Task: estimate the r²SCAN+U result for rhombohedral ZnFe3O6 (R3, #146).
Answer: E_f -1.55 eV/atom

When BaSeO3 (P21/m) is measured, the formation enthalpy is -1041 kJ/mol.
Q: What does HSE06 give for monoclinic BaSeO3 (P21/m, #11)?
A: The E_f is -1.94 eV/atom.

Q: What does r2SCAN give for rhombohedral Ba2SrWO6 (R3, #146)?
A: The E_f is -2.89 eV/atom.

Task: estimate the r2SCAN result for rhombohedral Tl4PbO3 (R3m, #160).
Answer: E_f -0.72 eV/atom

Task: estimate the r2SCAN result for Mn4FePt5 (P4/mmm).
Answer: E_f -0.67 eV/atom

Experimentally, Sb2S3 (Pnma) has a formation enthalpy of -36 kcal/mol (298 K).
Q: What does r2SCAN give for Sb2S3 (Pnn2)?
A: The E_f is -0.28 eV/atom.

Q: What does r²SCAN+U give for triclinic Fe5O6 (P-1, #2)?
A: The E_f is -1.51 eV/atom.

Task: estimate the r2SCAN result for orthorhombic La2Cd3Pb3 (Pmmm, #47).
Answer: E_f -0.49 eV/atom